Q: What does DFT (PBEsol) give for Ba2SmInSe5 (Cmc21)?
A: The formation energy is -1.6 eV/atom.

In the lab, Hf2SnC (P63/mmc) shows a Young's modulus of 237 GPa (211 MAX phase).
Q: What does optB86b-vdW give for Hf₂SnC MAX phase (P6₃/mmc)?
A: The isotropic shear modulus is 90.3 GPa, the isotropic Young's modulus is 225 GPa, the isotropic Poisson's ratio is 0.246, the elastic constant C11 is 252 GPa, the elastic constant C12 is 68.9 GPa and the elastic constant C13 is 108 GPa.

Q: What does revPBE+D3 give for Dy4GaSbS9 (Aea2)?
A: The formation energy is -1.7 eV/atom.

Experimentally, Co2MnSi (Fm-3m) has a = 5.67 Å (L21).
Task: estimate the vdW-DF-cx result for Heusler Co2MnSi (Fm-3m).
Answer: lattice constant a 5.576 Å

As measured, Sr2TiO4 (I4/mmm) has a highest zone-centre phonon of 578 cm⁻¹ (powder, Raman).
Q: What does revPBE give for Ruddlesden-Popper Sr₂TiO₄ (remark: without LO-TO splitting)?
A: The highest zone-center phonon is 525 cm-1.

Q: What does RPBE give for ScAlO₃ perovskite (Pnma)?
A: The elastic constant C33 is 360 GPa, the elastic constant C44 is 105 GPa and the elastic constant C66 is 138 GPa.

In experiments on ScSi (Cmcm), a = 3.988, b = 9.882, c = 3.659 Å (powder, experimental cell quoted from ICSD 42946, on the paper's own axes).
Task: estimate the LAK result for CrB-type ScSi.
Answer: lattice constant a 4.011 Å, lattice constant b 9.917 Å and lattice constant c 3.663 Å

When CaH2 (Pnma) is measured, a = 5.97, b = 3.602, c = 6.834 Å (150 K, diffraction, on the paper's own axes).
Q: What does HSE06 hybrid DFT give for cotunnite-type CaH₂ (Pnma)?
A: The lattice constant a is 5.894 Å and the lattice constant b is 3.565 Å.

Measurements on BaZrS3 (Pnma) find a band gap of 1.73 eV (perovskite, direct, UV-Vis and photoluminescence).
Task: estimate the DD-r²SCANH with spin-orbit coupling result for GdFeO3-type BaZrS₃ (on the r2SCAN+rVV10 structure).
Answer: computed band gap 1.9 eV

As measured, LuRh2 (Fd-3m) has a = 7.412 Å (C15 Cu2Mg type).
Task: estimate the r²SCAN0 result for C15 LuRh2 (Fd-3m).
Answer: lattice constant a 7.374 Å

As measured, NaLiHSiB3O8 (P21/c) has a volume of 9.90 Å³/atom (298 K, diffraction).
Q: What does r²SCAN, at 300 K with vibrations give for NaLiHSiB3O8 (P21/c)?
A: The volume is 10 Å³/atom.

Task: estimate the rev-vdW-DF2 result for Gd₃Ga₅O₁₂ garnet.
Answer: formation energy -2.7 eV/atom

Q: What does HSE06 hybrid DFT give for orthoferrite YbFeO₃ (Pnma)?
A: The electronic permittivity is 5.04.

In experiments on CsI (Pm-3m), the static permittivity is 6.54 (290 K).
Q: What does r2SCAN meta-GGA give for CsCl-type CsI?
A: The static dielectric constant is 7.

Task: estimate the HSE06 with spin-orbit coupling result for CaV₂O₆ (C2/m) (on the r2SCAN structure).
Answer: computed band gap 4.5 eV

Measurements on RbC8 (Fddd) find a = 4.926, b = 8.532, c = 22.471 Å (X-ray diffraction, on the paper's own axes).
Q: What does vdW-DF3-opt2 give for rubidium-intercalated graphite (RbC₈)?
A: The lattice constant a is 4.959 Å, the lattice constant b is 8.590 Å and the lattice constant c is 22.398 Å.

In the lab, CrC6O6 (Pnma) shows a volume of 15.90 Å³/atom (diffraction).
Q: What does PET-OMATPES (a learned potential that was trained on r²SCAN), at its own relaxed structure and not DFT's give for CrC₆O₆ (Pnma)?
A: The volume is 15 Å³/atom.

Experiment gives CsBr (Pm-3m) a bulk modulus of 15.9 GPa (single crystal, 293 K, from single-crystal elastic constants).
Task: estimate the PET-MAD, Reuss's bound at 300 K, on a structure that the potential relaxed and DFT didn't result for CsCl-type CsBr (Pm-3m).
Answer: bulk modulus 12 GPa

Task: estimate the HSEsol result for BaMn2Sb2 (I4/mmm).
Answer: formation energy -0.8 eV/atom

As measured, Bi12GeO20 (I23) has a C44 of 25.5 GPa (cubic, single crystal).
Q: What does rev-vdW-DF2 give for Bi₁₂GeO₂₀ (I23)?
A: The elastic constant C33 is 122 GPa, the elastic constant C44 is 26.1 GPa and the elastic constant C66 is 26.1 GPa.

Q: What does MS2 give for vacancy-ordered double perovskite Cs₂TeI₆?
A: The formation energy is -0.9 eV/atom.

As measured, PtSb2 (Pa-3) has a volume of 22.28 Å³/atom (diffraction).
Q: What does BEEF-vdW give for pyrite-type PtSb2 (Pa-3)?
A: The volume is 24 Å³/atom.

As measured, Ta5Ge3 (I4/mcm) has a = 6.599, c = 12.01 Å (α).
Q: What does rev-vdW-DF2 give for Ta₅Ge₃ (I4/mcm)?
A: The lattice constant a is 6.635 Å and the lattice constant c is 12.025 Å.

Experiment gives WB (I41/amd) a bulk modulus of 381 GPa (powder, radial X-ray diffraction in a diamond anvil cell to 36 GPa).
Task: estimate the r²SCAN, Reuss's bound at 300 K result for α-WB.
Answer: bulk modulus 350 GPa